DFT results

CoIn₂Ni (P4/mmm, #123) | MACE-MPA-0 (machine-learned potential) (remark: without LO-TO splitting) | highest Γ-point phonon frequency: 199 cm⁻¹
BaSrZrSnO₆ (I4̄, #82) | PBE (remark: without LO-TO splitting) | highest Γ-point phonon frequency: 739 cm⁻¹
Ag₂SnBr₆ (Fm3̄m, #225) | PET-OMat-S+D3(BJ) (machine-learned potential) (remark: without LO-TO splitting) | highest Γ-point phonon frequency: 226 cm⁻¹
α-tin | PBE (remark: without LO-TO splitting) | highest Γ-point phonon frequency: 176 cm⁻¹; vs experiment: Sn (alpha (diamond cubic), Fd-3m): highest zone-centre phonon 196.7 cm⁻¹ (film, 300 K, Raman mapping)
PtCuIn (F4̄3m, #216) | MACE-MPA-0 (machine-learned potential) (remark: without LO-TO splitting) | highest Γ-point phonon frequency: 193 cm⁻¹
CdHgTe₂ (P3m1, #156), P = 4 GPa | PBEsol (remark: without LO-TO splitting) | highest Γ-point phonon frequency: 166 cm⁻¹
InGaPSb (Pmm2, #25), biaxially strained by +2% in the (001) plane | CHGNet 0.3.0 (machine-learned potential) (remark: doubtful: it relaxed to a cell whose proportions differ from the given one's by over 8%; without LO-TO splitting) | highest Γ-point phonon frequency: 198 cm⁻¹
Ga7P2As5 (R3m) | PET-OMAD-S (machine-learned potential) (remark: without LO-TO splitting) | highest Γ-point phonon frequency: 356 cm⁻¹